r2SCAN+rVV10 predicts that the (100) face of orthorhombic BiGaS$_5$Sr$_2$ (space group Pnma) has an E$_{surf}$ of 0.49 J/m².
r2SCAN+rVV10 gives orthorhombic BaHgSe$_2$ (space group Pca2$_1$) an average volume per atom of 30.9 A^3/atom. Experiment gives BaHgSe2 (Pmc21) a volume of 30.76 Å³/atom (153 K, diffraction).
r2SCAN predicts that monoclinic AgCu$_2$S$_2$TaTe$_2$ (space group P2) has a density of 5.97 g/cc, an energy relative to the most stable decomposition products of 23 meV/atom and a crystal binding energy relative to isolated atoms of 4.14 eV/atom.
r2SCAN predicts that the (110) face of orthorhombic Al$_2$HfO$_5$ (space group Pbam) (remark: may be polar) has an E$_{surf}$ of 2.07 J/m².
r2SCAN predicts that tetragonal AuReTa$_2$ (space group P4/mmm) has a magnetic moment per atom of 0.00 μB per atom.
PBEsol gives the (001) surface of CrSn6Ge6Te13 (space group P1) an E$_{surf}$ of 0.34 J/m².
r2SCAN+rVV10 gives monoclinic InKSe$_4$Y$_2$ (space group P2/m) an E$_f$ of -1.78 eV/atom.
r2SCAN predicts that the (11-3) surface of YbTi8O6 (space group P2/m) has a vacuum work function of 3.23 eV.